First-principles data

[GGA-PBEsol] Pd15AgSn4 (P4/mmm): volume = 15.6 Å³ per atom
[GGA-PBEsol] Co4Si (I4/m), alternating spin-up and spin-down (001) planes: volume = 10.0 Å³ per atom
[SevenNet-0 (machine-learned potential)] La4IrO7 (C2/m), -3% uniaxial deformation along [010]: volume = 15.6 Å³ per atom
[r²SCAN] RuMo4Ni (P3m1), under an applied pressure of 5 GPa: volume = 14.4 Å³ per atom
[CHGNet 0.3.0 (machine-learned potential)] chalcopyrite copper gallium disulfide, -3% uniaxial deformation along [110]: volume = 19.0 Å³ per atom; vs observed: unstrained CuGaS2 (I-42d): volume 18.75 Å³/atom (diffraction)
[GGA-PBEsol] CrVNbN3 (I4mm) (remark: doubtful): volume = 9.3 Å³ per atom
[HSE06] Nb4Ta3Mo2 (P-3m1): volume = 17.3 Å³ per atom
[GGA-PBEsol] CoMgIn3 (Pm-3m): volume = 23.4 Å³ per atom
[GGA-PBEsol] MgIr2O6 (P-421m): volume = 10.7 Å³ per atom
[r²SCAN] Pd3NiSn2Sb6 (R-3): volume = 22.6 Å³ per atom
[r²SCAN] MnRuCoGa (R3m) (remark: doubtful): volume = 12.7 Å³ per atom
[SOGGA] Ta3Co7FeAl (P3m1): volume = 11.9 Å³ per atom
[GGA-PBEsol] Ca3Zn3Hg (Imm2): volume = 24.2 Å³ per atom
[r²SCAN] PtSn4-type IrSn4, -3.6% (010) biaxial strain: volume = 22.2 Å³ per atom; vs observed: unstrained IrSn4 (I41/acd): volume 22.66 Å³/atom (diffraction)
[r²SCAN] HfPt7 (I4/mmm): volume = 15.7 Å³ per atom
[rVV10] C6Cl4Se6Ru2 (C2/m), under an applied pressure of 2 GPa: volume = 24.3 Å³ per atom
[SevenNet-0 (machine-learned potential)] Fe2PtPdNi4 (P4/mmm): volume = 12.4 Å³ per atom
[r²SCAN] LaZn3Al (I4mm), +1.6% uniaxial deformation along [110]: volume = 19.8 Å³ per atom
[GGA-PBEsol] Rh3Ni2Cu (P3m1): volume = 12.4 Å³ per atom
[r²SCAN] Ga3Al2P4Sb (R3m): volume = 21.9 Å³ per atom
[N12] niobium tetratelluride (P4/mcc), +1.5% (100) biaxial strain: volume = 28.9 Å³ per atom; vs observed: unstrained NbTe4 (P4/mcc): volume 28.88 Å³/atom (diffraction)
[r²SCAN] Hf4InGaC2 (R-3m): volume = 16.8 Å³ per atom
[r²SCAN] gallium(III) oxide (Pbca): volume = 9.5 Å³ per atom; vs observed: Ga2O3 (C2/m): volume 10.44 Å³/atom (273 K, diffraction)
[GGA-PBEsol] BaTa4C6 (P4/mmm): volume = 14.8 Å³ per atom
[rVV10] C22H12N2O2S (P-1), at 1 GPa: volume = 9.4 Å³ per atom; vs observed: C22H12N2O2S (P-1) at ambient pressure: volume 10.21 Å³/atom (173 K, diffraction)
[GFN1-xTB (tight binding)] CGeSi (P-3m1): volume = 17.0 Å³ per atom
[PET-MAD-S 1.6+D3(BJ) (machine-learned potential)] C4H5BrN2O (P-1), under an applied pressure of 4 GPa: volume = 8.9 Å³ per atom; vs observed: C4H5BrN2O (P-1) at ambient pressure: volume 11.53 Å³/atom (293 K, diffraction)
[GGA-PBEsol] CaLa2Zn6 (P6/mmm), -1.5% uniaxial strain along [0001]: volume = 21.4 Å³ per atom
[optB88-vdW] IrAsTe (Pmn21): volume = 21.7 Å³ per atom
[rVV10] C16H6Cl2N4 (P21/c), under an applied pressure of 4 GPa: volume = 9.5 Å³ per atom; vs observed: C16H6Cl2N4 (P21/c) at ambient pressure: volume 11.69 Å³/atom (296 K, diffraction)
[SCAN+rVV10] hafnium orthosilicate (F-43m), -2.4% uniaxial deformation along [110]: volume = 22.4 Å³ per atom; vs observed: unstrained HfSiO4 (I41/amd): volume 10.73 Å³/atom (diffraction)
[MACE-MPA-0 (machine-learned potential)] Hf3Fe4Al (R-3m): volume = 14.5 Å³ per atom